HSE06@PBE predicts that Ga2AlAs3 (space group Imm2) has a calculated direct gap Eg,dir of 1.719 eV.

WC gives C2 Hf1 Si1 (space group No. 156) a calculated direct gap Eg,dir of 0.840 eV.

r2SCAN+rVV10 gives SnCdO2 (space group P21/m) a calculated direct gap Eg,dir of 1.264 eV.

GW (G₀W₀@PBE) predicts that MgSiN2 (space group P3m1) has a calculated direct gap Eg,dir of 2.812 eV. Measurements on MgSiN2 (Pna21) find a smallest direct gap of 6.35 eV (film, optical transmittance).

HSE06@PBE gives Cd1 Ge1 O7 Si1 Sn1 (space group No. 1) (uniaxial strain ∥ [010]: +2.4%) a calculated direct gap Eg,dir of 4.292 eV.

GLLB-SC predicts that Ba2 O6 Pb1 Zr1 (space group No. 123) has a calculated direct gap Eg,dir of 2.032 eV.

rev-vdW-DF2 predicts that paraelectric LiNbO3 ((0001)-plane biaxial strain: +1.5%) has a calculated direct gap Eg,dir of 2.536 eV. As measured, unstrained LiNbO3 (R3c) has a smallest direct gap of 4.0 eV (single crystal, 298 K, direct transition).

HSE06@PBE gives Al1 Ga1 O3 (space group No. 146) a calculated direct gap Eg,dir of 5.895 eV. When Al1 Ga1 O3 (alloy, R-3c) is measured, the band gap is 6.45 eV (film, XPS energy-loss onset).